When Pb$_3$SnTe$_4$ [R$\bar{3}$m] is calculated with HSE06 hybrid DFT (remark: doubtful), the directional harmonic mean hole mass ⟨1/m$_h$*⟩⁻¹ is 0.105 m_0.
When BeMg$_2$Se$_4$Zn [I$\bar{4}$2m] is calculated with PET-MAD-S 1.6+D3(BJ) (machine-learned potential), the enthalpy of formation is -1.1 eV/atom.
We ran HSE06+D3(BJ) on N$_2$O$_2$S$_2$Se [C2/c] (pressure: 1.5 GPa) (remark: without LO-TO splitting) and found that its maximum zone-center phonon frequency (no LO-TO splitting) is 1272 cm-1.
We ran SevenNet-0 (machine-learned potential) on B$_4$Ca$_2$Co$_2$Rh$_3$ [Fmmm] (remark: without LO-TO splitting) and found that its maximum zone-center phonon frequency (no LO-TO splitting) is 613 cm-1.
When Li$_2$O$_3$Pt [C2/m] (+2.25% [100] uniaxial strain) is calculated with HLE16, the orientationally averaged electronic relative permittivity ε$_r$,∞ is 5.285 and the static refractive index n(0) averaged over directions is 2.299.
When Hg$_4$MgSTe$_4$ [I$\bar{4}$m2] (pressure: 3 GPa) is calculated with HISS+SOC, the calculated E$_g$^dir is 0.750 eV.
When AuCuGa$_2$Te$_4$ [I$\bar{4}$2m] is calculated with PET-OMAD-S+D3(BJ) (machine-learned potential), the V/N is 27 Å3/atom.
When K2AlH5 [P4/mmm] is calculated with DD-RSH-CAM, the calculated E$_g$^dir is 5.388 eV.
When AgAsSr$_2$ [R$\bar{3}$m] is calculated with DFT (PBEsol) (remark: without LO-TO splitting), the maximum zone-center phonon frequency (no LO-TO splitting) is 150 cm-1.
We ran r2SCAN+rVV10 on wolframite-type GaNbO$_4$ and found that its total energy with respect to the C2/m structure is -21.46 meV atom⁻¹.
We ran MACE-MPA-0 (machine-learned potential) on the potassium magnesium gallium oxide KMg2GaO4 [I-42m] and found that its enthalpy of formation is -2.3 eV/atom.
We ran DFT (PBEsol) on CoFeSb [P4/nmm] (remark: doubtful: two programs disagree under PBEsol) and found that its net magnetization is 0.8 μ_B/atom.
When Ca3MgTe4 [Pm-3m] is calculated with PET-OMAD-S (machine-learned potential), the enthalpy of formation is -1.4 eV/atom.
We ran DFT (PBEsol) on Sr2YAlAg2Se6 [Cm] (remark: doubtful) and found that its orientationally averaged electronic relative permittivity ε$_r$,∞ is 9.073 and its static refractive index n(0) averaged over directions is 3.012.
When OTi$_3$ [Cmmm] is calculated with MACE-MPA-0 (machine-learned potential), the V/N is 13 Å3/atom. Experimentally, OTi3 (P-31c) has a volume of 13.72 Å³/atom (diffraction).
When LaCu3B [Pm-3m] is calculated with BLYP, the calculated band gap E$_g$ is 0.0 eV.